Simulation summary

LDA predicts that tetragonal Pb4SSe2Te (space group P4mm) has a calculated energy band gap of 0.25 eV.
HSE predicts that rhombohedral CuAu2AgIn2 (space group R3m) has a calculated energy band gap of 0.00 eV.
HSE gives monoclinic SnGe5SeTe5 (space group Cm) (-3% uniaxial strain along [001]) a calculated energy band gap of 0.38 eV.
HSE predicts that Mo (space group Im-3m) (+2.4% uniaxial strain along [001]) has a calculated energy band gap of 0.00 eV. When unstrained Mo (Im-3m) is measured, the band gap is 0 eV (a metal, no gap).
HSE predicts that tetragonal Sr4Au3Sb (space group I4/mmm) (+1% biaxial strain in the (001) plane) has a calculated energy band gap of 0.00 eV.
HSE predicts that stillwellite-type PbBPO5 has a calculated energy band gap of 6.10 eV.
optB88-vdW gives monoclinic V7Mo2 (space group C2/m) (at 2 GPa) a calculated energy band gap of 0.00 eV.
HSE gives tetragonal Pd2AuSn (space group P4/mmm) (remark: doubtful: it relaxed to a cell whose proportions differ from the given one's by over 8%) a calculated energy band gap of 0.00 eV.
GGA-PBEsol predicts that rhombohedral Ti2Ta5 (space group R-3m) (+1% uniaxial strain along [11-20]) has a calculated energy band gap of 0.00 eV.
GGA-PBEsol gives TiSiO4 (space group P21) a calculated energy band gap of 3.74 eV.
GGA-PBEsol gives monoclinic Sn2BiScSe2S3 (space group Cm) (+3.6% biaxial strain in the (001) plane, other dimensions held) a calculated energy band gap of 0.41 eV.
SG4 gives rhombohedral RbPbCl3 (space group R-3c) a calculated energy band gap of 2.43 eV.
GW (G0W0 from HSE06) gives hexagonal Bi2Si3O9 (space group P6_3/m) (at 8 GPa) a calculated energy band gap of 5.95 eV.
HSE12s predicts that orthorhombic CaVCrB6 (space group Imm2) (-0.8% biaxial strain in the (001) plane) has a calculated energy band gap of 0.00 eV.
GGA-PBEsol gives Ba2VO3H (space group Immm) (remark: doubtful: it relaxed to a cell whose proportions differ from the given one's by over 8%) a calculated energy band gap of 0.21 eV.
HSE03 gives cubic RuPtP (space group F-43m) (+1% biaxial strain in the (110) plane) a calculated energy band gap of 0.00 eV.